{"formula": "strontium chromium fluoride (SrCrF6)", "sg": "P312, no. 149", "case": "on the lattice of SrMoF6", "xc": "HISS", "magnetic moment [μB/atom]": 0.25}
{"formula": "AgCdCuS4Sn", "sg": "I-4, no. 82", "xc": "r2SCAN+rVV10", "formation energy [eV/atom]": -0.53}
{"formula": "cesium rubidium telluride (CsRbTe)", "sg": "P4/nmm, no. 129", "case": "+3% biaxial strain in the (001) plane, other dimensions held", "xc": "r2SCAN meta-GGA", "remark": "without LO-TO splitting", "highest zone-center phonon [cm-1]": 75}
{"formula": "Ti-Mo-Cu compound TiMoCu", "sg": "P4/nmm, no. 129", "xc": "r2SCAN meta-GGA", "density of states within about 0.2 eV of the Fermi level [states/eV per atom]": 0.484}
{"formula": "MgZnS2", "sg": "P-4m2", "case": "-1% biaxial strain in the (001) plane", "xc": "DD-r2SCANH", "theoretical band gap [eV]": 4.53}
{"formula": "rubidium zirconium bromide (Rb2ZrBr6)", "sg": "Fm-3m, no. 225", "xc": "r2SCAN+D3(BJ)", "static dielectric constant": 7.9}
{"formula": "strontium calcium oxide (SrCa5O6)", "sg": "C2/m, no. 12", "xc": "EV93", "hole mass (harmonic mean over directions) [m_e]": 0.926}
{"formula": "lanthanum iridium germanide (LaIrGe)", "sg": "P6_3/mmc, no. 194", "xc": "r2SCAN meta-GGA", "density of states within about 0.2 eV of the Fermi level [states/eV per atom]": 0.733, "Drude plasma energy (mean over directions) [eV]": 4.158, "Drude plasma energy (in the basal plane) [eV]": 4.436, "Drude plasma energy (along c) [eV]": 3.537, "resistivity times mean free path, ρλ (mean over directions) [10⁻¹⁶ Ω m²]": 14.17, "resistivity times mean free path, ρλ (in the basal plane) [10⁻¹⁶ Ω m²]": 13.66}
{"formula": "MgPb2S2Se", "sg": "I4/mmm, no. 139", "case": "at 4 GPa", "xc": "DFT (PBEsol)", "lowest optical phonon at the zone centre (negative if imaginary) [cm⁻¹]": 36.68, "mean lattice thermal conductivity at 300 K [W/(m K)]": 3.967, "lattice thermal conductivity across the c axis at 300 K [W/(m K)]": 4.676, "mean lattice thermal conductivity at 300 K with a single isotope of each element [W/(m K)]": 3.981}
{"formula": "wurtzite GaN", "sg": "P63mc", "case": "+1.2% uniaxial strain along [1-100]", "xc": "r2SCAN meta-GGA", "remark": "without LO-TO splitting", "highest zone-center phonon [cm-1]": 693, "lab value": "unstrained GaN (P63mc): highest zone-centre phonon = 692 cm⁻¹ (300 K, inelastic x-ray scattering)"}
{"formula": "Mg3Nb2O8", "sg": "C2/m", "xc": "MVS", "hole mass (harmonic mean over directions) [m_e]": 2.803}
{"formula": "cesium copper selenide (CsCuSe)", "sg": "Cmcm, no. 63", "case": "-2.4% uniaxial strain along [100]", "xc": "r2SCAN meta-GGA", "static dielectric constant": 6.8}